{"formula": "Ba2InSbSe5", "sg": "Cmc21", "xc": "AM05", "E_form [eV/atom]": -1.2}
{"formula": "cotunnite-type CaH2", "sg": "Pnma", "xc": "PBE0", "lattice parameter a [Å]": 5.896, "cell parameter along the b axis [Å]": 3.566, "unit-cell parameter c [Å]": 6.757, "measured": "a = 5.945, b = 3.592, c = 6.805 Å (powder X-ray diffraction, on the paper's own axes)"}
{"formula": "orthorhombic ZnErCsTe3", "sg": "Cmcm", "case": "structure from r2SCAN with the rVV10 vdW correction", "xc": "r2SCANh", "remark": "4f levels left out", "calculated direct gap Eg^dir [eV]": 2.23, "measured": "band gap 2.12 eV (approximate value)"}
{"formula": "colquiriite AlCaLiF6", "xc": "revPBE", "aggregate shear modulus [GPa]": 32.8, "Young's modulus (isotropic average) [GPa]": 83.0, "isotropic Poisson ratio ν": 0.264, "elastic tensor component C11 [GPa]": 101, "elastic tensor component C12 [GPa]": 34.8, "elastic tensor component C13 [GPa]": 40.0, "measured": "Young's modulus 96 GPa"}